{"formula": "antifluorite Mg₂C", "case": "+1.5% biaxial strain in the (001) plane", "xc": "r2SCAN+D4", "theoretical direct band gap [eV]": 1.756}
{"formula": "orthorhombic ZnCdSe₂", "sg": "No. 31", "experiment": "ZnCdSe2 (alloy, F-43m): band gap = 2.1 eV (experimental value quoted from Adachi's 2009 compilation)", "xc": "HSE03", "theoretical direct band gap [eV]": 1.640}
{"formula": "cubic ZrCaF₆", "sg": "No. 225", "xc": "PBEsol", "theoretical direct band gap [eV]": 7.010}
{"formula": "trigonal Al₂AsSb", "sg": "No. 156", "xc": "HSE06", "theoretical direct band gap [eV]": 0.993, "directional harmonic mean hole mass ⟨1/m_h*⟩⁻¹ [m_e]": 0.254}
{"formula": "cubic C", "sg": "No. 227", "case": "+2.4% uniaxial strain along [111]", "experiment": "unstrained C (diamond, Fd-3m): smallest direct gap = 7.4 eV (300 K)", "xc": "TPSS", "theoretical direct band gap [eV]": 5.237}
{"formula": "rhombohedral Ga₇As₄Sb₃", "sg": "No. 160", "case": "on the lattice of Al7As4Sb3", "xc": "HISS+SOC", "remark": "doubtful: the gap is so narrow that the bands may be crossed or inverted", "theoretical direct band gap [eV]": 0.093}
{"formula": "orthorhombic Au₂NaKTe₂", "sg": "No. 38", "case": "on the lattice of KNaAu2Se2", "xc": "GW (G₀W₀@HSE06)", "theoretical direct band gap [eV]": 2.745}
{"formula": "trigonal AlGaIn₂N₄", "sg": "No. 156", "xc": "optB88-vdW", "theoretical direct band gap [eV]": 0.514}